{"formula": "eta-AuSn4", "sg": "Ccce", "case": "+1.6% biaxial strain in the (010) plane", "xc": "HISS+SOC", "density of states within about 0.2 eV of the Fermi level [states/eV per atom]": 0.381, "energy relative to the unstrained cell [meV/atom]": 3.623, "mean in-plane stress, positive in tension [GPa]": 1.427}
{"formula": "Al6BaRh", "sg": "P4/mmm", "xc": "rSCAN", "volume [Å³/atom]": 20.5}
{"formula": "AlO", "sg": "Imm2", "case": "on the lattice of GaO", "xc": "r2SCAN", "remark": "without LO-TO splitting", "highest zone-center phonon [cm-1]": 644}
{"formula": "ClH3O", "sg": "R3m", "xc": "HSE06+D3", "calculated band gap [eV]": 6.85}
{"formula": "AlAuTiZn", "sg": "Pmmm", "case": "on the lattice of TiAuZnGa", "xc": "r2SCAN+SOC", "density of states within about 0.2 eV of the Fermi level [states/eV per atom]": 0.498, "mean Fermi velocity [10⁵ m/s]": 4.731}
{"formula": "α-PbO2-type O2Sn", "sg": "Pbcn", "expt.": "O2Sn (rutile, P42/mnm): highest zone-centre phonon = 779.5 cm⁻¹ (powder, 80 K, Raman spectroscopy)", "xc": "r2SCAN", "remark": "without LO-TO splitting", "highest zone-center phonon [cm-1]": 744}
{"formula": "RbSe3SiTl", "sg": "P1", "xc": "SG4", "electron effective mass [m_e]": 0.65}
{"formula": "NbSi", "sg": "Pnma", "xc": "OFR2", "density of states within about 0.2 eV of the Fermi level [states/eV per atom]": 0.555}
{"formula": "Hf2SSe2SnTe3", "sg": "P1", "xc": "r2SCAN+D3(BJ)", "density of states within about 0.4 eV of the Fermi level [states/eV per atom]": 0.194, "shear modulus (Hill average) [GPa]": 13.47, "Young's modulus (Hill average) [GPa]": 33.43, "highest zone-centre vibration of the computed cell [cm⁻¹]": 316.0, "Poisson's ratio (Hill average)": 0.241}
{"formula": "Ni2Si", "sg": "Fm-3m", "case": "on the lattice of Ir2Si", "xc": "r2SCAN+rVV10", "magnetic moment [μB/atom]": 0.13}
{"formula": "Au3In2GaO6", "sg": "C2/m", "xc": "HSE06", "calculated band gap [eV]": 1.03}
{"formula": "Ag3Ni2Rh", "sg": "P4/mmm", "xc": "PBEsol", "density of states within about 0.2 eV of the Fermi level [states/eV per atom]": 1.375, "spin polarisation near the Fermi level [%]": -54.00, "shear modulus (Hill average) [GPa]": 57.05, "Young's modulus (Hill average) [GPa]": 153.8, "elastic constant C11 [GPa]": 264.9, "elastic constant C12 [GPa]": 109.5}
{"formula": "Cd4Mg2S3Se3", "sg": "P3m1", "xc": "r2SCAN", "lowest optical phonon at the zone centre (negative if imaginary) [cm⁻¹]": 24.41, "mean electronic relative permittivity": 5.173, "long-wavelength refractive index (mean over directions)": 2.275}
{"formula": "Al2AsIn4Sb5", "sg": "P3m1", "case": "+1% biaxial strain in the (0001) plane", "xc": "HISS", "calculated smallest direct gap [eV]": 0.546, "energy relative to the unstrained cell [meV/atom]": 2.325, "mean in-plane stress, positive in tension [GPa]": 1.168}
{"formula": "In2GaTe3", "sg": "P-3m1", "case": "-2% biaxial strain in the (0001) plane", "xc": "PBEsol", "resistivity at 300 K [μΩ cm]": 19.6}
{"formula": "AlHNaSb", "sg": "P63mc", "xc": "PBEsol", "elastic Debye temperature [K]": 282.1}